Simulation summary

Within DFT-PBEsol, Ba2Ge3AsF2 (P4mm) is found to have a theoretical band gap of 0.00 eV.
Within r2SCANh, HgMgO2 (R-3m) is found to have a theoretical band gap of 3.13 eV.
Sn2OF2 (C2/m) was studied in rev-vdW-DF2, where its theoretical band gap equals 2.52 eV.
kesterite copper zinc germanium sulfide was studied in DFT-HSE06, where its theoretical band gap equals 1.95 eV. Experimentally, it has a band gap of 2.11 eV (10 K, optical transmission).
Within r2SCAN+rVV10, NaKCl2 (Pmmn) is found to have a theoretical band gap of 5.59 eV.
Be3SrO4 (P-62c) was studied in DFT-HSE06, where its theoretical band gap equals 5.72 eV.
CaHBO3 (P21) was studied in DFT-HSE06, where its theoretical band gap equals 6.50 eV.
Within r2SCAN+rVV10, TlKTe2 (I4/mcm) is found to have a theoretical band gap of 0.21 eV.